Simulation summary

compound, space group, case, method, remark, result, experimental value
fluorite-type NiSi2, -, substitutional aluminum impurity at the silicon site (Al_Si), DFT-PBEsol, not checked against measurements, isotropic elastic dipole (positive for lattice expansion) 0.4 eV, -
Si0.5Ge0.5(100)-(2×1) with its dimer atoms each bearing one H, -, "etch step F2(g) → F (on a further Si and a further Ge) + F (on its neighbour Si), with the surface's Si-Ge parted (the first reaction of F2 near the Ge-Si dimer bond of (*Ge)2(*SiH)GeH), 1.22 nm² supercell", r2SCAN+rVV10, one random arrangement of the alloy, "zero-point contribution to the reaction energy, referenced to the separated reactants and taken to the product 0.04 eV", -
"dried amorphous SiO2, with strained, exposed Si and 1.4 free OH per nm²", -, "O atom (in C5H7O2; bonded to C, and to Si of the surface; O-C 1.27 Å, O-surface Si 1.92 Å) of reacted acetylacetone (enol) (split into C5H7O2 (on Si) and H (on O)), coverage 0.69 per nm²", HSE06 ΔSCF on r2SCAN+rVV10 geometries, "its lab check passed, but had no case like this; one small patch, and a learned potential made the glass; the surface is metastable, as it has a lower form; other products may be lower", "O 1s core ionization energy (relative to the vacuum level of the surface with no adsorbate, calibrated using one experimental peak) 538.45 eV; O 1s CLS relative to the substrate component 0.29 eV", -
the aqueous cleavage of the Ge-N bond of Ge(OH)3-NH2 (a cluster model of the oxidised surface of a nitride of Ge) by H2O2 (keeping its O-O bond), -, "3 further explicit waters, etchant at 1 mol/L, associative path", ωB97M-V/SMD//B3LYP-D4, this method missed its lab check, electronic energy ΔE of the third reaction intermediate (adduct) measured from the separated reactants -63.1 kJ/mol; electronic energy of TS4 (Ge–O bond cleavage) relative to the separated reactants -51.1 kJ/mol; E(adduct INT4) − E(separated reactants) -85.9 kJ/mol; TS5 electronic energy for the Ge–N scission step referenced to the reactants at infinite separation -38.9 kJ/mol; ΔEel(separated reactants → product complex) -77.3 kJ/mol, -
reaction InF3(g) + SiH3N(CH3)2(g) → In(N(CH3)2)F2(g) + SiH3F(g) (ligand exchange), -, -, CCSD(T)//ωB97X-D3(BJ), not checked against measurements, ΔHr(T = 298 K) -60.3 kJ/mol, -
"molecular O2 trapped interstitially in an amorphous In/Ga/Zn oxide, In:Ga:Zn = 3:2:1", -, "site next to a void, relaxing at q = 0 to triplet O2 with no O–metal bonds, Fermi level at the CBM, referenced to gas-phase O2", DFT-HSE06, "a learned potential made the glass; not checked against measurements, and a related check on crystals missed; without dispersion; one site in one model; includes a lasting rearrangement of the glass", E^f (q = -2) 0.39 eV, -
the reaction Ru(acac)2(CO)2* → Ru(CH3C(O)CC(CH3)O)(acac)(CO)2* + H* on Al-terminated RuAl(100) precovered with 1.9 acac per nm², -, "1.61 nm² cell, acac: acetylacetonate", optB88-vdW//rev-vdW-DF2, "the same calculation in rev-vdW-DF2 missed its lab check on clean surfaces' barriers; the barrier may be too high, as the path starts above the reactants' lowest state", transition-state energy relative to the adsorbed reactant 1.06 eV, -
oxygen vacancy near the a-ZrO2/a-Al2O3 interface, -, "a-ZrO2 side, 0.6 Å from interface 2, local coordination 1 Al + 3 Zr", TASK, one site in one model; a metastable level in HSE06; a nearby site is lower; a lower state of another sort isn't counted; a lower structure may be missing; the same calculation in HSE06 missed its lab check, "Et − Ev (+2/+1), a-ZrO2 2.99 eV", -
clean Ru(0001) surface, -, "tetrakis(dimethylamido)hafnium adsorbed on a full inhibitor layer of N,N-dimethylaniline (bound by PhNMe2 → C8H10N* + ½ H2; 1.9 per nm²), at a gas pressure of 10 Pa, in a 1.57 nm² simulation cell", transition-state theory on r2SCAN+rVV10, not checked against measurements; with estimated vibrations, "log10 θ_mol,eq (fractional, non-reactive) at 250 °C -7.1", -
gaseous In(SH)⁺, -, "doublet, cation of: (sulfanyl)indium", ωB97X-D3(BJ), -, net atomic charge of indium in the Hirshfeld scheme 0.86 e; hydrosulphide ligand charge (Hirshfeld) 0.14 e; Hirshfeld spin population on the In atom 0.50; Hirshfeld spin population on the sulfanyl ligand 0.50, -
Ti2N, "P4_2/mnm, no. 136", -, PBEsol on r2SCAN geometries, -, heat of formation -1.47 eV/atom, formation enthalpy = -397.4 kJ/mol (handbook value quoted as experimental)
(0001) face of beta-Si3N4 carrying 6.0 NH2 sites and 6.0 NH sites per nm², -, "band of the antisymmetric C-H stretch of CH3 bonded to C (4 modes per cell) at the reacting site after the step N-H* + Hf(MeCp)2Me(OMe) → N-Hf(MeCp)2(OMe)* + CH4, 1.5 nm² surface cell", rev-vdW-DF2, the product may have lower forms, bond length averaged over the stretching bonds 1.102 Å, -
zinc-blende InP, -, "substitutional fluorine impurity at the phosphorus site (F_P), uncharged defect, fluorine relaxed away from the ideal site, effectively an interstitial with an adjacent vacancy", PBEsol (partly with r2SCAN force constants) + T-matrix and Boltzmann transport, "the same calculation in r2SCAN missed its lab check; rough, as an atom is too loosely held to be harmonic", "threshold defect concentration (10% decrease in lattice thermal conductivity κ_lat, 300 K) 7.7e+17 cm⁻³; threshold defect concentration (50% decrease in lattice thermal conductivity κ_lat, 300 K) 1.5e+19 cm⁻³", -
α-Al2O3, "R-3c, no. 167", "aluminum vacancy (V_Al), charge 0, spin 3/2, about C3 symmetry, nucleus: Al with 6 O at 1.76 to 2.08 Å, 1.94 Å from the atom with the most spin, mean of 3 alike", PBEsol on HSE06 geometries, the ground state is unsure; the isotropic part lacks core polarization, isotropic ²⁷Al HFCC -5.74 MHz; b(²⁷Al) = (A∥ − A_iso)/2 0.28 MHz, -
a-InGaZnO4, -, "O atom (bonded to 1 In, 1 Ga and 1 Zn; 2.86 Å from the defect) at interstitial H (charge -1; as H on metal; nearest metals Zn at 1.7 Å, Ga at 1.7 Å, Zn at 2.7 Å, Ga at 3.2 Å and Ga at 3.2 Å)", DFT-r2SCAN, "not checked against measurements; a learned potential made the glass; usually not the lowest form at this charge; without the cell's charged background, about 0.2 eV higher per unit of positive charge; with the core hole its sign may differ", "O 1s BE shift (initial state only) vs. mean O BE of the defect-free film -0.16 eV; O 1s binding energy shift in the initial-state approximation, relative to the same atom without the defect -0.15 eV", -
hydrogenated amorphous silicon nitride (SiN:H) with 20% H (modelled as Si44N62H26), -, "reaction Si-N + HF → Si-F + H-N of one molecule with one Si-N bond, at one 1.78 Å bond picked for a low transition state, with the attacked Si bonded to 4 N, and the leaving N to 1 H and 2 Si at angles of 112° and 133° to the bond", r2SCAN+rVV10, the glass is a bond-switching model; the attacked bond doesn't fully break, ΔE_ZPE for the reaction (starting from the free gas and the empty glass) 0.15 eV, -